Calculated properties

DFT (PBEsol) gives Ni3Fe (R-3m, rhombohedral) (P = 3 GPa) a change in volume of -1.358 %.
PET-MAD-S 1.6 (machine-learned potential) gives an isolated sheet of BN (biaxially strained in plane by +3%) a lowest optical phonon at the zone centre (negative if imaginary) of 718.4 cm⁻¹.
EAM (force field) gives hexagonal close-packed Mg ([11-20] axis strained uniaxially by +1.5%) an energy relative to the unstrained cell of 0.896 meV/atom and a uniaxial stress, positive in tension of 0.827 GPa.
DFT (PBE) gives PbCd2SSe2 (P-3m1, trigonal) a formation energy of -0.51 eV per atom.
DFT (PBE) predicts that an isolated sheet of SnGeSe2 (uniaxial ε = +2% along the shortest lattice translation) has a lowest optical phonon at the zone centre (negative if imaginary) of 57.71 cm⁻¹.
DFT (PBEsol) gives Nb3Ge (Pm-3m, cubic) a lattice constant a of 4.051 Å, a density of 8.773 g/cm³ and a mean distance to the nearest neighbour of 2.865 Å. As measured, Nb3Ge (β-W type, Pm-3n) has a density of 8.47 g/cm³ (X-ray density).
DFT-LDA predicts that ZrGeO4 (I-4m2) has a volume of 12.2 Å³ per atom. Experimentally, ZrGeO4 (I41/a) has a volume of 10.41 Å³/atom (diffraction).
DFT (PBEsol) gives InNi3 (Cmmm, orthorhombic) (lattice fixed to that of PdNi3) a net magnetic moment of 0.06 μB per atom.
SCAN gives Co5Pd (R32) a net magnetic moment of 1.57 μB per atom.
SevenNet-0+D3(BJ) (machine-learned potential) gives Ga4TeSe3 (P3m1, trigonal) ([0001] axis strained uniaxially by +0.5%) (remark: without LO-TO splitting) a highest zone-center phonon frequency of 282 cm⁻¹.
PBE+D3(BJ) gives 2H-AgAlO2 (+0.5% (0001) biaxial strain) a mean electron effective mass of 0.46 electron masses.
DFT-LDA predicts that a sheet of CdFePBr (remark: not the ground state; doubtful) has a work function of 5.50 eV.